Calculated properties

According to DFT-LDA, the (010) surface of La2CdSi (Amm2) (9.1 Å film) has a work function of 3.04 eV.
According to DFT-LDA, the (110) beta-nickel monoaluminide surface (film 8.2 angstroms in thickness) has a work function of 4.84 eV. Measurements on it find a work function of 4.8 eV (single crystal, (110) face).
According to r2SCAN+rVV10, the (010) orthorhombic ZnHgMg2O4 surface (No. 38) (film 4.0 angstroms in thickness) (remark: doubtful: the cells may differ in a second way, such as a distortion that only some of them made, so their differences needn't come from the stated change) has a work function of 4.88 eV.
At the GGA-PBE level, a 2D slab of rhombohedral TaAsCl (No. 160) (1-layer) (remark: doubtful) shows a work function of 4.92 eV.
According to r²SCAN, a (10-10)-oriented film of zirconium monosulfide (≈12 Å thick, S → N substitution at the outermost S sites) has a work function of 2.87 eV.
At the DFT-LDA level, the (110) orthorhombic molybdenum tetraboride surface (No. 71) (film 10.2 angstroms in thickness) shows a work function of 5.33 eV.
According to PBEsol+D3(BJ), the (10-10) surface of InAlAs2 (P-3m1) (13.3 Å film) has a work function of 5.07 eV.
According to DFT-LDA, a 2D slab of tetragonal Ge2Si (No. 139) (1-layer) has a work function of 4.51 eV.
At the GGA-PBEsol level, the (11-20) surface of RuIrSi4 (R-3m) (5.7 Å film) shows a work function of 4.84 eV.
At the RPBE level, the (010) orthorhombic WSiGe surface (No. 65) (film 4.0 angstroms in thickness) shows a work function of 4.35 eV.
According to GGA-PBE, the (100) orthorhombic NbVO4 surface (No. 44) (film 8.0 angstroms in thickness) has a work function of 4.29 eV.
According to DFT-LDA, the (100) orthorhombic CrWSi4 surface (No. 65) (film 8.9 angstroms in thickness) (remark: doubtful) has a work function of 4.57 eV.
At the GGA-PBE level, the (11-20) δ-tungsten mononitride surface (film 5.7 angstroms in thickness) shows a work function of 4.47 eV. As measured, WN (phase not stated) has a work function of 5 eV (capacitor top electrode material).
At the DFT-LDA level, the (100) orthorhombic Zr2SiGe surface (No. 31) (film 5.7 angstroms in thickness) shows a work function of 3.99 eV.
At the GGA-PBEsol level, the (11-20) rhombohedral PdRuSi4 surface (No. 166) (film 4.0 angstroms in thickness) (remark: doubtful) shows a work function of 4.81 eV.
At the r²SCAN level, the (001) surface of LuNi4P2 (P42/mnm) (7.1 Å film) shows a work function of 4.44 eV.
At the r²SCAN level, a (010) film of TaTiSi2 (about 10 Å thick (on the ordered crystal's own axes), with Nb for the outermost Ta) shows a work function of 4.06 eV.
At the GGA-PBE level, the (100) surface of Si2CGe (Pmn21) (5.1 Å film) shows a work function of 4.93 eV.
According to GGA-PBEsol, the (001) surface of Ni3Cd2Sn2 (C2/m) (9.8 Å film) has a work function of 4.36 eV.
According to rev-vdW-DF2, the (11-20) trigonal MoWTa surface (No. 156) (film 4.5 angstroms in thickness) has a work function of 4.85 eV.
At the r²SCAN level, the (110) surface of RhPtAl2 (P4/mmm) (4.4 Å film) shows a work function of 4.96 eV.
At the GGA-PBE level, the (11-20) rhombohedral germanium carbide surface (No. 166) (film 9.8 angstroms in thickness) shows a work function of 4.50 eV.
At the GGA-PBE level, the (11-20) hexagonal CoMnGe surface (film 8.2 angstroms in thickness) shows a work function of 4.63 eV.
At the GGA-PBE level, the (010) orthorhombic VCrP2 surface (No. 44) (film 6.3 angstroms in thickness) shows a work function of 4.76 eV.